1. cubic PtPdTi₆ (Pm3̄): HSE06 ΔH_f -0.54 eV atom⁻¹
2. hexagonal WP (P6₃/mmc): MACE-MPA-0 (machine-learned potential) ΔH_f 0.25 eV atom⁻¹
3. GaAl2N3 (Amm2): PET-MAD-S 1.6 (machine-learned potential) ΔH_f -1.15 eV atom⁻¹
4. orthorhombic KCsS (Pnma): MS-PBEl ΔH_f -1.07 eV atom⁻¹
5. hexagonal ZrTe₂ (P6₃mc): r2SCAN+D3(BJ) ΔH_f -1.05 eV atom⁻¹; vs observed: ZrTe2 (P-3m1): formation enthalpy = -294.1 kJ/mol (powder, 298.15 K, fluorine combustion calorimetry)
6. CdGa4Se7 (C2/c): SevenNet-0+D3(BJ) (machine-learned potential) ΔH_f -0.53 eV atom⁻¹
7. tetragonal AgCsC₂ (P4₂/mmc): PET-MAD-S 1.6 (machine-learned potential) ΔH_f 0.27 eV atom⁻¹
8. monoclinic BiSn₂TeSe₃ (C2): PBEsol ΔH_f -0.29 eV atom⁻¹